MACE-MPA-0 (machine-learned potential) predicts that MoHfCaO6 (P312) has an average volume per atom of 13.8 Å3/atom. r2SCAN gives tetragonal silicon disulfide (I-42d) ((001) in-plane biaxial strain of +0.8%) an average volume per atom of 22.5 Å3/atom. As measured, unstrained SiS2 (I-42d) has a volume of 21.34 Å³/atom (diffraction).